As measured, Y (P63/mmc) has a volume of 33.79 Å³/atom (diffraction).
Q: What does r2SCAN meta-GGA give for hcp Y [P63/mmc]?
A: The volume is 33 Å3/atom.

When Ge (Fd-3m) at ambient pressure is measured, the volume is 22.63 Å³/atom (298 K, diffraction).
Q: What does GFN1-xTB (tight binding) give for diamond-cubic Ge [Fd-3m] (pressurized to 1 GPa)?
A: The volume is 24 Å3/atom.

In the lab, ScPt3 (Pm-3m) shows a volume of 15.50 Å³/atom (diffraction).
Task: estimate the optB88-vdW result for L12 ScPt3 [Pm-3m].
Answer: volume 16 Å3/atom

Measurements on NaI (Fm-3m) find a volume of 33.90 Å³/atom (diffraction).
Task: estimate the PET-OMAD-S (machine-learned potential) result for rock-salt NaI.
Answer: volume 33 Å3/atom